Computed values

Within HSE06 hybrid DFT, Tl2Mg(CO3)2 (R-3m) is found to have a calculated minimum direct band gap of 4.78 eV and a calculated band gap in the presence of spin-orbit coupling of 4.51 eV.
MgSc2Te4 (Fd-3m) was studied in HSE06 hybrid DFT, where its calculated minimum direct band gap equals 1.16 eV and its calculated band gap in the presence of spin-orbit coupling equals 0.84 eV.
α-gallium oxide was studied in PBE0, where its calculated minimum direct band gap equals 5.61 eV, its ρ equals 6.47 g cm⁻³ and its decomposition energy (negative if stable) equals 29 meV/atom. As measured, it has a smallest direct gap of 5.32 eV (corundum) and a density of 6.44 g/cm³ (α, X-ray density).
Within r2SCAN meta-GGA, triclinic Bi2S6O21 (P-1) is found to have a calculated minimum direct band gap of 4.94 eV.
Within HSE06 hybrid DFT, monoclinic Ca2AgSbO6 (P21/m) is found to have a calculated minimum direct band gap of 1.78 eV.
trigonal BaSrV4N8 (P-31m) was studied in HSE06 hybrid DFT, where its calculated minimum direct band gap equals 2.37 eV and its calculated band gap in the presence of spin-orbit coupling equals 2.27 eV.
BiOS (I4/mmm) was studied in HSE06 hybrid DFT, where its calculated minimum direct band gap equals 1.77 eV and its calculated band gap in the presence of spin-orbit coupling equals 0.95 eV.
orthorhombic silicon monoselenide (SiSe) (Pmma) was studied in HSE06 hybrid DFT, where its calculated minimum direct band gap equals 0.72 eV.
rhombohedral GaGeSe (R-3m) was studied in HSE06 hybrid DFT, where its calculated minimum direct band gap equals 1.04 eV.
orthorhombic Cu2ZnSnSe2S2 (Fmm2) was studied in HSE06 hybrid DFT, where its calculated minimum direct band gap equals 0.83 eV.
tetragonal Li2SrGeTe4 (I-42m) was studied in HSE06+D3, where its calculated minimum direct band gap equals 0.59 eV, its calculated band gap in the presence of spin-orbit coupling equals 0.61 eV, its ρ equals 5.04 g cm⁻³ and its decomposition energy (negative if stable) equals 13 meV/atom.
orthorhombic YSbSe3 (Pnma) was studied in HSE06 hybrid DFT, where its calculated minimum direct band gap equals 1.83 eV and its calculated band gap in the presence of spin-orbit coupling equals 1.69 eV.
monoclinic Ge2SiSe6 (C2/c) was studied in HSE06 hybrid DFT, where its calculated minimum direct band gap equals 2.35 eV and its calculated band gap in the presence of spin-orbit coupling equals 2.19 eV.
Within HSE06 hybrid DFT, tetragonal AgCd2GaTe4 (I-4) is found to have a calculated minimum direct band gap of 1.24 eV.
Within HSE06 hybrid DFT, tetragonal CsK2PdF5 (P4/mbm) is found to have a calculated minimum direct band gap of 4.67 eV.
Within HSE06 hybrid DFT, defect chalcopyrite cadmium aluminum selenide (I-4) is found to have a calculated minimum direct band gap of 3.08 eV. When CdAl2Se4 (I-4) is measured, the optical gap is 2.95 eV (assuming a direct transition, at room temperature, by optical transmittance and reflectance, on a single crystal).
Within HSE06 hybrid DFT, Ca2Ga2Se2S3 (P-3m1) is found to have a calculated minimum direct band gap of 1.84 eV, a ρ of 3.43 g cm⁻³ and a decomposition energy (negative if stable) of 29 meV/atom.
monoclinic PbTiO4 (P2/c) was studied in HSE06 hybrid DFT, where its calculated minimum direct band gap equals 3.47 eV, its ρ equals 7.55 g cm⁻³ and its decomposition energy (negative if stable) equals 29 meV/atom.
tetragonal Na5Gd4Si4O16F (I-4) was studied in HSE06 hybrid DFT, where its calculated minimum direct band gap equals 6.55 eV.
Within HSE06 hybrid DFT, orthorhombic BaYCuTe3 (Cmcm) is found to have a calculated minimum direct band gap of 1.53 eV and a calculated band gap in the presence of spin-orbit coupling of 0.95 eV.
Within HSE06 hybrid DFT, orthorhombic NaGe2N3 (Cmc21) is found to have a calculated minimum direct band gap of 4.07 eV and a calculated band gap in the presence of spin-orbit coupling of 3.95 eV.
Within HSE06 hybrid DFT, ZrO2 (Pca21) is found to have a calculated minimum direct band gap of 5.63 eV and a calculated band gap in the presence of spin-orbit coupling of 5.48 eV. Experimentally, ZrO2 (monoclinic, P21/c) has a smallest direct gap of 5.3 eV (electron energy loss spectroscopy). Experimentally, ZrO2 (phase not stated) has a band gap of 5.8 eV.
Ba2Cu2O3 (C2/m) was studied in r²SCANh, where its calculated minimum direct band gap equals 3.31 eV, its calculated band gap in the presence of spin-orbit coupling equals 3.09 eV, its ρ equals 5.06 g cm⁻³ and its decomposition energy (negative if stable) equals 22 meV/atom.
Within HSE06 hybrid DFT, NdTaO4 (C2/c) (remark: 4f levels left out) is found to have a calculated minimum direct band gap of 5.88 eV.
Within HSE06 hybrid DFT, AuPS (Pnma) is found to have a calculated minimum direct band gap of 0.90 eV and a calculated band gap in the presence of spin-orbit coupling of 0.64 eV.
Within r2SCAN meta-GGA, cubic dimagnesium carbide (Mg2C) (Fm-3m) is found to have a calculated minimum direct band gap of 1.96 eV.
Within HSE06 hybrid DFT, chalcopyrite CuInS2 (I-42d) is found to have a calculated minimum direct band gap of 1.29 eV, a calculated band gap in the presence of spin-orbit coupling of 1.28 eV, a ρ of 4.68 g cm⁻³ and a decomposition energy (negative if stable) of -80 meV/atom. Experiment gives CuInS2 (I-42d) a band gap of 1.53 eV (chalcopyrite, single crystal, 300 K, spectroscopic ellipsometry) and a density of 4.8 g/cm³ (roquesite, calculated from X-ray cell).
orthorhombic lithium thiocyanate (LiSCN) (Pnma) was studied in HSE06 hybrid DFT, where its calculated minimum direct band gap equals 4.98 eV.
Within HSE06 hybrid DFT, aragonite-type lanthanum borate is found to have a calculated minimum direct band gap of 6.77 eV.
EuO(NO3) (Aem2) was studied in r²SCAN+rVV10, where its calculated minimum direct band gap equals 0.13 eV.
monoclinic Cu2CdSnSeS3 (Cm) was studied in HSE06 hybrid DFT, where its calculated minimum direct band gap equals 0.97 eV and its calculated band gap in the presence of spin-orbit coupling equals 0.96 eV.
cubic Hg4SeS3 (P-43m) was studied in HSE06 hybrid DFT, where its calculated minimum direct band gap equals 0.22 eV.